First-principles data

| Crystal | Space group | Case | Functional | Remark | Result | measured |
|---|---|---|---|---|---|---|
| PbTa7O9 | #123 | - | DFT-r2SCAN | - | density 12.45 g/cm³; mean distance to the nearest neighbour 2.134 Å; lattice constant a 4.181 Å; lattice constant c 12.35 Å; mean distance from the Pb site to its 12 nearest neighbours 2.884 Å | - |
| Mg2Ga2Sn3 | #2 | - | DFT-HSE06 | - | calculated band gap 0.0 eV | - |
| ZrSnO4 | #113 | - | LAK | doubtful: it includes the strain energy of another functional's geometry | energy relative to the I41md order -0.258 meV/atom | - |
| Al3Y3AgCuZn | #174 | - | PET-OMat-S (machine-learned potential) | - | shear modulus (Hill average) 36.93 GPa; Young's modulus (Hill average) 95.37 GPa; elastic constant C11 115.5 GPa; elastic constant C12 41.61 GPa; elastic constant C13 67.63 GPa; elastic constant C33 102.1 GPa | - |
| CaCu2O3 | #59 | +1.5% uniaxial deformation along [100] | DFT-PBEsol | - | density of states within about 0.4 eV of the Fermi level 0.284 states/eV per atom; energy relative to the unstrained cell 1.260 meV/atom; uniaxial stress, positive in tension 2.210 GPa | - |
| C34H24O2 | #15 | - | r2SCAN+D4 | - | formation energy -0.1 eV/atom | - |
| Li3MgO | Pm-3m | - | MACE-MPA-0 (machine-learned potential) | without LO-TO splitting | highest zone-center phonon frequency 403 cm-1 | - |
| Ta3VC4 | #221 | ε = +1.6% along [001], all other strain components zero | DFT-r2SCAN | - | calculated band gap 0.0 eV | - |
| C4H4I2HgN2 | C2/c | on the lattice of C4H4Br2HgN2 | HSE06+D3(BJ) | - | mean electron effective mass 1.17 m_e | - |
| SeS2 | P63/mmc | - | HSE06+D3(BJ) | doubtful: it includes the strain energy of another functional's geometry | energy relative to the R-3m structure 328.0 meV/atom | - |
| La4Ti3O12 | R-3 | at 6 GPa | DFT-PBEsol | - | volume 12 Å³/atom | La4Ti3O12 (R-3) at ambient pressure: volume 12.33 Å³/atom (diffraction) |
| MgZrPt4Ga2 | Amm2 | +1% biaxial strain in the (001) plane | DFT-r2SCAN | - | volume 17 Å³/atom | - |